PET-OMat-S (machine-learned potential) predicts that Ni2AuGa [P4/mmm] (+2.4% biaxial strain in the (001) plane) (remark: without LO-TO splitting) has a highest Γ-point phonon frequency of 222 cm-1.
DFT (r2SCAN) gives Al2Se5 [I4/m, #87] (-1% [100] uniaxial strain) (remark: without LO-TO splitting) a highest Γ-point phonon frequency of 415 cm-1.
PET-OMAD-S (machine-learned potential) gives Na2AlGaS4 [I-4] (remark: without LO-TO splitting) a highest Γ-point phonon frequency of 443 cm-1.
rigid-ion Morse (force field) predicts that Zn2SiO4 (zinc silicate) [I-42m, #121] (remark: without LO-TO splitting) has a highest Γ-point phonon frequency of 879 cm-1.
hybrid DFT (HSE06) predicts that Lu2Ti2O7 (lutetium titanate) [C2/m, #12] (remark: without LO-TO splitting) has a highest Γ-point phonon frequency of 870 cm-1.
DFT (LDA) gives BaCaAs2 [P-6m2, #187] (-1% [1-100] uniaxial strain) (remark: without LO-TO splitting) a highest Γ-point phonon frequency of 229 cm-1.
DFT (r2SCAN) gives FeCu4S4 [I-42m, #121] (under uniaxial strain of +3% in the [001] direction, other dimensions fixed) (remark: without LO-TO splitting) a highest Γ-point phonon frequency of 351 cm-1.
DFT-PBEsol predicts that AgTeF6 [Fm-3m, #225] (biaxially strained by +1.6% in the (111) plane) (remark: without LO-TO splitting) has a highest Γ-point phonon frequency of 454 cm-1.
hybrid DFT (HSE06) predicts that B19 VPt (remark: without LO-TO splitting) has a highest Γ-point phonon frequency of 253 cm-1.
CHGNet 0.3.0 (machine-learned potential) gives T′-lanthanum cuprate [I4/mmm, #139] (biaxially strained by -1.5% in the (100) plane) (remark: without LO-TO splitting) a highest Γ-point phonon frequency of 443 cm-1. As measured, unstrained La2CuO4 (Cmce) has a highest zone-centre phonon of 684 cm⁻¹ (10 K, infrared reflectance with Kramers-Kronig analysis).
DFT-PBEsol predicts that LaCoP [I41md] (-0.8% biaxial strain in the (001) plane) (remark: without LO-TO splitting) has a highest Γ-point phonon frequency of 331 cm-1.
PET-OMAD-S (machine-learned potential) predicts that W3MoRu2 [Cmmm] (remark: without LO-TO splitting) has a highest Γ-point phonon frequency of 240 cm-1.